According to PBEsol, O3 Sn1 Ti1 (No. 11) has a volume per atom of 14.2 Å³/atom.

According to HSE06, Al1 Co2 Ge2 (No. 164) has a volume per atom of 13.0 Å³/atom.

At the mBEEF level, WRuIrRh (Pmmm) shows a volume per atom of 13.8 Å³/atom.

According to r2SCAN+D4, Cs1 H1 S1 (No. 11) has a volume per atom of 30.5 Å³/atom.

According to PBEsol, rocksalt SrO (-1.2% biaxial strain in the (110) plane) has a volume per atom of 16.6 Å³/atom. In experiments on unstrained SrO (Fm-3m), the volume is 14.99 Å³/atom (diffraction).

At the PBEsol level, B2 MgLa shows a volume per atom of 29.8 Å³/atom. Experiment gives it a volume of 31.17 Å³/atom (diffraction).

At the PBEsol level, Ge (P42/mnm) shows a volume per atom of 25.9 Å³/atom. When Ge (Fd-3m) is measured, the volume is 22.63 Å³/atom (298 K, diffraction).

At the r2SCAN level, ordered Ba₀.₂₅Sr₀.₇₅O (No. 221) shows a volume per atom of 18.3 Å³/atom.

According to SOGGA, Pd1 Sn1 (No. 194) has a volume per atom of 19.5 Å³/atom. In experiments on Pd1 Sn1 (Pnma), the volume is 18.74 Å³/atom (diffraction).

At the r2SCAN level, MnP-type PtSi (+2% uniaxial strain along [001]) shows a volume per atom of 15.2 Å³/atom. Measurements on unstrained PtSi (Pnma) find a volume of 14.95 Å³/atom (diffraction).

At the vdW-DF2 level, Rh2 Sn1 Y1 (No. 139) shows a volume per atom of 20.2 Å³/atom.

According to OFR2, Bi1 Pb2 Sr1 (No. 123) (+1.6% biaxial strain in the (110) plane) has a volume per atom of 31.4 Å³/atom.

According to HSE06+D3(BJ), S1 Si1 Te1 (No. 166) has a volume per atom of 21.0 Å³/atom.

At the r2SCAN+rVV10 level, H2Sn2SOI2 (Cm) shows a volume per atom of 24.2 Å³/atom.

At the HSE06 level, SnGe5C2 (Cmm2) (at 4 GPa) shows a volume per atom of 17.4 Å³/atom.

At the rSCAN level, Al1 Cu2 W1 (No. 99) shows a volume per atom of 13.3 Å³/atom.

According to PBEsol, Pt1 Si1 V6 (No. 200) has a volume per atom of 13.0 Å³/atom.

According to GFN1-xTB (tight binding), C6 Pb1 Si5 (No. 25) has a volume per atom of 12.0 Å³/atom.

According to r2SCAN, ZrSe2 (P21/m) has a volume per atom of 23.6 Å³/atom.

At the MS-B86bl level, B2 Fe1 Re1 (No. 38) shows a volume per atom of 9.1 Å³/atom.

At the BEEF-vdW level, ordered Sn₀.₅Ge₀.₅Se₂ (No. 12) shows a volume per atom of 27.8 Å³/atom.

At the rVV10 level, ordered LiCd₀.₅Zn₀.₅Sb (No. 160) shows a volume per atom of 24.0 Å³/atom.

At the PET-MAD-S 1.6+D3(BJ) (machine-learned potential) level, ordered K₃AuI₀.₅Br₁.₅ (No. 5) shows a volume per atom of 36.4 Å³/atom.

According to TM, Al2 Ba1 Cd2 (No. 139) has a volume per atom of 25.0 Å³/atom.